Within PBEsol, PtS in P4_2/mmc (uniaxially strained by +1% along [001]) is found to have a bulk modulus B of 148 GPa. Experimentally, AuI (P42/ncm) has a bulk modulus of 18.1 GPa (295 K, synchrotron powder XRD in a diamond-anvil cell to 3.3 GPa). Within PBEsol, AuI in F-43m is found to have a bulk modulus B of 47 GPa. BaS3 in P-421m (-1% biaxial strain in the (110) plane) was studied in PBEsol, where its bulk modulus B equals 44 GPa. half-Heusler ScPdSb was studied in PBEsol, where its bulk modulus B equals 112 GPa. Nb2Mo in P-3m1 was studied in r2SCAN, where its bulk modulus B equals 201 GPa. Within PET-OMAD-S (machine-learned potential), Ca3TlCd2 in P-3m1 is found to have a bulk modulus B of 35 GPa. Ag2AlGaTe4 in I-4 was studied in PBE, where its bulk modulus B equals 42 GPa. antifluorite Rb2S ((001)-plane biaxial strain: -0.8%) was studied in PBEsol, where its bulk modulus B equals 19 GPa. In the lab, CdTe (Fm-3m) shows a bulk modulus of 68.7 GPa (6-coordinate, high-pressure phase). rock-salt CdTe was studied in PET-OMAD-S (machine-learned potential), where its bulk modulus B equals 49 GPa. CSi5 in I-4m2 was studied in PBEsol, where its bulk modulus B equals 114 GPa. Within PET-OMAD-S (machine-learned potential), half-Heusler MgPdSb is found to have a bulk modulus B of 84 GPa. Within PBEsol, InAlP2 in P-4m2 is found to have a bulk modulus B of 76 GPa.